First-principles data

With DFT (r2SCAN), we obtain for the Al₆Ni (10-10) surface in R-3, rhombohedral (film 10.5 angstroms in thickness) a calculated band gap of 0.00 eV.
With DFT-PBEsol, we obtain for the InPd₂Pu₂ (100) surface in P4/mbm, tetragonal (film 11.1 angstroms in thickness) (remark: not the ground state) a calculated band gap of 0.00 eV.
Calculations on the ZnCdSSe (110) surface in Pmn2₁, orthorhombic (film 14.0 angstroms in thickness) with hybrid DFT (HSE06) yield a calculated band gap of 2.47 eV. Experiment gives Cd0.5Zn0.5S0.5Se0.5 (wurtzite, P63mc) a band gap of 2.45 eV (film, 300 K, optical transmission).
With hybrid DFT (HSE06), we obtain for the (010) surface of ScTiGe4 in Amm2 (7.5 Å film) a calculated band gap of 0.00 eV.
Calculations on the (100) surface of EuCuGa3 in I4mm (4.2 Å film) with hybrid DFT (HSE06) (remark: not the ground state) yield a calculated band gap of 0.00 eV.
Calculations on Ga₃As₂Sb in Cmc2₁, orthorhombic with SCAN+rVV10 (remark: doubtful: the gap is so narrow that the bands may be crossed or inverted) yield a calculated band gap of 0.07 eV.
With HISS, we obtain for a slab model of the (101) surface of Al₄AuPd (around 14 Å thick, {111} surface in the parent cubic setting) a calculated band gap of 0.00 eV.
Calculations on VMoMnFeAl in R3m with HISS yield a calculated band gap of 0.00 eV.
Calculations on the cesium lead bromide (100) surface in Cmcm, orthorhombic (film 8.9 angstroms in thickness) with HISS+SOC yield a calculated band gap of 3.10 eV.
With HSE12, we obtain for a slab model of the (100) surface of SnAgPd₄ (thickness t ≈ 8 Å (ordered-cell indices), Ni substitution at the outermost Pd sites) a calculated band gap of 0.00 eV.
With hybrid DFT (HSE06), we obtain for the PdPt₂ (110) surface in I4/mmm, tetragonal (film 7.8 angstroms in thickness) a calculated band gap of 0.00 eV.
Calculations on the Zn₂HgSSe₂ (010) surface in Imm2, orthorhombic (film 6.1 angstroms in thickness) with DFT-PBEsol yield a calculated band gap of 1.20 eV.
Calculations on the (001) surface of NaRhF6 in Fm-3m (12.5 Å film) with r2SCAN+rVV10 (remark: doubtful: the run may have ended in a false, metastable or unconverged electronic or spin state) yield a calculated band gap of 0.00 eV.
Calculations on the HfCu₂S₃ (100) surface in P2₁/m, monoclinic (film 18.1 angstroms in thickness) with hybrid DFT (HSE06) yield a calculated band gap of 1.47 eV.
Calculations on the Ru₆ZrHf₅ (010) surface in Cmmm, orthorhombic (film 13.6 angstroms in thickness) with hybrid DFT (HSE06) yield a calculated band gap of 0.00 eV.
With hybrid DFT (HSE06), we obtain for the SnCo₂Ge (010) surface in P2₁/c, monoclinic (film 9.4 angstroms in thickness) a calculated band gap of 0.00 eV.